compound & symmetry & theory & result & experimental value \\
\hline
scheelite-type HoCrO$_4$ & - & DFT (r2SCAN) & theoretical density 6.75 g cm⁻³; energy relative to competing phases 9 meV atom⁻¹ & - \\
NiF$_3$ & R$\bar{3}$ & harmonic phonons (r2SCAN, with PBE+U's Born charges) & lowest Γ-point optical phonon frequency (r2SCAN, negative if imaginary) 170 cm-1; frequency of the top phonon branch at Γ at the r2SCAN level, ignoring LO-TO splitting 605 cm-1; lowest phonon frequency at cell-doubling wave vectors from r2SCAN (negative values denote imaginary modes) 105 cm-1; phonon ω$_{min}$ (r2SCAN, negative if imaginary, else 0) 0 cm-1; phonon cutoff frequency from r2SCAN 652 cm-1; r²SCAN mean phonon frequency 333 cm-1 & - \\
LiPd & Cmcm & DFT (r2SCAN) & magnetic moment per atom 0.00 μB/atom & - \\
NaZnVO4 & Pc & DFT (r2SCAN) & theoretical density 3.14 g cm⁻³; energy relative to competing phases 14 meV atom⁻¹; cohesive energy (E$_{coh}$) 4.89 eV atom⁻¹ & - \\
alpha-MnSe & - & DFT (r2SCAN) & largest principal effective mass of holes 0.38 m_e; energy separation between the highest and second-highest valence bands at the VBM k-point 0.00 eV; minimum energy separation to the next conduction band for states near the CBM 0.37 eV; minimum splitting between the top two valence bands near the VBM 0.00 eV & - \\
Sn$_{12}$As$_2$P$_7$ & P$\bar{3}$m1 & DFT (r2SCAN) & mean atomic volume 23.7 Å^3/atom & - \\
LiScPt$_2$ & Fm$\bar{3}$m & DFT (PBEsol) & magnetic moment per atom 0.00 μB/atom & - \\
ZrPI & Pmmn & r2SCAN+D4 & theoretical density 4.57 g cm⁻³; energy relative to competing phases 116 meV atom⁻¹ & - \\
Hf$_5$Si$_3$C & P6$_3$/mcm & r2SCAN+rVV10 & magnetic moment per atom 0.00 μB/atom & - \\
ordered NaGa$_{0.5}$Al$_{0.5}$SiO$_4$ & P2$_1$ & r2SCAN, of the electrons alone, at long wavelengths & optical refractive index 1.571; birefringence 0.004 & - \\
stibiotantalite (TaSbO$_4$) & - & DFT (r2SCAN) & computed direct band gap 3.47 eV & band gap = 3.7 eV (powder, diffuse reflectance) \\
KNaSn$_2$I$_6$ & R3 & DFT (r2SCAN) & enthalpy of formation -0.93 eV atom⁻¹ & - \\